formula & symmetry & case & theory & result & measured \\
\hline
magnesium manganese tin oxide (MgMn$_2$SnO$_6$) & R3 & - & HSE & calculated minimum vertical gap between the valence and conduction bands 1.37 eV; calculated band gap including spin-orbit coupling 1.24 eV & - \\
bismuth cobalt oxide (BiCo$_2$O$_6$) & P4$_2$/mnm & - & r²SCAN & volume per atom 10.4 Å³/atom & - \\
Rb$_2$B$_2$Se$_7$ & C2/c & - & r²SCAN & BTE-calculated LTC along the a axis at 300 K using r2SCAN 0.61 W/(m·K); b-axis κ$_l$ at T = 300 K obtained by solving the BTE with the r²SCAN functional 0.38 W/(m·K); c-axis lattice thermal conductivity at 300 K from the Boltzmann transport equation with r2SCAN 0.51 W/(m·K); cutoff MFP giving half of the total lattice thermal conductivity at 300 K by the BTE with the r2SCAN meta-GGA 15.5 nm; isotope-pure κ$_{ph}$ at T = 300 K, averaged over directions (BTE, r2SCAN) 0.62 W/(m·K); Γ$_{4ph}$/Γ$_{total}$ of heat-carrying phonons at 300 K (r2SCAN, BTE) 13.0 % & - \\
Rb$_3$TeSe$_2$(0001) surface & P-62m & - & r2SCAN+rVV10 & surface energy per unit area 0.31 J m⁻² & - \\
Sc-Co-Cu-Sn compound Sc$_2$CoCuSn$_2$ & Pmc2$_1$ & - & GGA-PBEsol & volumetric mass density 6.99 g cm⁻³; E$_{compound}$ − E$_{competing}$ phases 36 meV per atom; electronic DOS g(E$_F$) 0.57 per eV per atom & - \\
CaRh2Si2 & I4/mmm & - & r²SCAN & volume per atom 16.6 Å³/atom & - \\
CaLaAgF6 & P3 & - & r²SCAN & volume per atom 13.7 Å³/atom & - \\
titanium niobium carbide (TiNbC$_2$) & R-3m & - & phonons alone in r2SCAN, at 300 K & electron MFP at 300 K 5.5 nm; intrinsic (phonon-limited) resistivity ρ at 300 K 18.73 μΩ·cm & - \\
ThRu3C & Pm-3m & - & r²SCAN & volumetric mass density 12.18 g cm⁻³; E$_{compound}$ − E$_{competing}$ phases -38 meV per atom; cohesive energy per atom 6.78 eV atom⁻¹; electronic DOS g(E$_F$) 0.38 per eV per atom & - \\
AgIn2AsTe2 & I-4m2 & - & QSGW & minimum vertical gap E$_g$,dir in qsGW 0.71 eV & - \\
MoAl3 & Immm & - & r²SCAN & volume per atom 15.0 Å³/atom & MoAl3 (Cm): volume 15.11 Å³/atom (diffraction) \\
manganese tantalum oxide (MnTaO$_4$) & P-1 & temperature: 300 & Boltzmann equation in the hybrid HSE06 & average phonon linewidth-to-frequency ratio at 300 K from the Boltzmann transport equation with HSE06 1.67 %; fractional contribution of the wave-like channel to κ$_{ph}$ at T = 300 K (BTE, HSE06 force constants) 4.71 % & - \\